crystal  space group  system  theory  remark  result  observed
rhombohedral Al2BiLuO6  R3  -  mBJ  -  directional harmonic mean hole mass ⟨1/m_h*⟩⁻¹ 1.727 m_0  -
zinc-blende AlP  F-43m  -  PBE  -  calculated energy gap 1.63 eV  band gap = 2.45 eV (300 K, indirect)
orthorhombic FeGeSi  Fmmm  (001)-plane biaxial strain: +3%  MACE-MPA-0 (machine-learned potential)  -  atomic volume 14.0 A^3/atom  -
orthorhombic Zn3Rb2GeAs4  C222  (001)-plane biaxial strain: -1%  PBEsol  doubtful  N(E) within ~0.2 eV of E_F 0.119 states/eV per atom  -
trigonal Al2Ga6PAs7  P3m1  -  GFN1-xTB (tight binding)  -  atomic volume 23.2 A^3/atom  -
trigonal ordered Hf0.5Zr0.5S2  P-3m1  -  LDA (VWN)  -  directional harmonic mean hole mass ⟨1/m_h*⟩⁻¹ 0.597 m_0  -
tetragonal Pb3S2Se  I4/mmm  -  PBE  -  effective mass of electrons 0.14 m_0  -
rhombohedral NbCu3Se3S  R3m  -  PET-MAD-S 1.6 (machine-learned potential)  -  atomic volume 22.2 A^3/atom  -
CuPt-ordered InP0.5As0.5  -  -  PBEsol  -  formation energy -0.21 eV/atom  -
rhombohedral InBiSTe2  R3m  -  LDA  -  calculated energy gap 0.00 eV  -
tetragonal PdRuMn6N2  P4/mmm  (001)-plane biaxial strain: +1.5%  PBEsol  doubtful  N(E) within ~0.2 eV of E_F 0.806 states/eV per atom; electron spin polarization in an energy window around E_F 12.66 %; maximum local spin moment 3.251 μ_B  -
Ba2YNbO6  Fm-3m  -0.75% biaxial strain in the (001) plane  LDA  -  calculated energy gap 2.79 eV  unstrained Ba2YNbO6 (Fm-3m): band gap = 3.8 eV (powder, diffuse reflectance)